Computed values

compound, space group, system, theory, result, observed
orthorhombic silica, P2_12_12_1, under biaxial strain of -0.75% in the (100) plane, PBE, lattice constant a 7.080 angstrom; lattice parameter b 7.133 angstrom; unit cell dimension c 7.134 angstrom; calculated density 2.215 g/cm3; mean nearest-neighbor separation 1.626 angstrom; d_min(O–first shell) 1.626 angstrom, "SiO2 (P212121): a = 7.09, b = 7.22, c = 7.3 Å (diffraction, on the paper's own axes); unstrained SiO2 (β-tridymite, P212121): density 2.239 g/cm³ (428 K)"
hexagonal niobium tungsten selenide NbWSe4, P-6m2, -1.5% axial strain in the [1-100] direction, r2SCAN+rVV10, "D(E) averaged from about 0.2 eV below to about 0.2 eV above EF 0.437 states/eV per atom; energy difference ΔE with respect to the unstrained lattice 2.424 meV atom⁻¹; uniaxial stress (+ tensile, − compressive) -2.404 GPa", -